DFT results

- MgHgSi2As4 (I-4): r2SCAN meta-GGA shear modulus 34 GPa, Young's modulus 86 GPa
- Zr$_3$FeSi$_3$ (C2/m): r2SCAN meta-GGA net moment 0.00 μB per atom
- SrInGeH (P3m1): r2SCAN meta-GGA shear modulus 34 GPa, Young's modulus 81 GPa
- CaAs$_2$O$_6$ (P$\bar{3}$1m): r²SCAN+rVV10 mean electron mass 0.49 electron masses
- Hf$_5$Zn$_3$ (P4/mmm): r2SCAN meta-GGA volume 19.1 Å³ per atom
- Cs2MnCl6 (Fm-3m): r²SCAN+U+rVV10 energy of formation -1.71 eV per atom
- Sr$_3$Zr$_2$O$_7$ (Cmc2$_1$): HSE06 hybrid DFT volume 14.7 Å³ per atom
- Fe$_8$Al$_3$ (R$\bar{3}$m): r2SCAN meta-GGA largest atomic moment 2.65 μB, magnetisation 1.70 T, size of the spin polarisation at Fermi level 52 %, lead of parallel spins over the best other order 39 meV per magnetic atom
- Zr$_5$CuSn$_3$ (P6$_3$/mcm): r2SCAN meta-GGA energy of formation -0.59 eV per atom
- LiAgI2 (I-42d): r²SCAN+rVV10 volume 33.4 Å³ per atom
- Zr$_3$Zn$_3$N (Fd$\bar{3}$m): r²SCAN, with the LDA for the positron positron lifetime in the perfect crystal 139 ps
- NaYSe$_2$ (R$\bar{3}$m): r²SCAN+rVV10 bulk modulus 44 GPa
- NdNiSb (F-43m): r2SCAN meta-GGA bulk modulus 91 GPa
- CaHfN$_2$ (R$\bar{3}$m): r²SCAN+rVV10 shear modulus 144 GPa, Young's modulus 344 GPa
- zinc-blende MgTe: HSE06 hybrid DFT calculated least direct gap 3.27 eV [measured: band gap = 3.6 eV]
- NiCu$_4$Al$_5$ (C2/m), (010) face, nonmagnetic calculation: r2SCAN meta-GGA surface energy 1.57 J/m²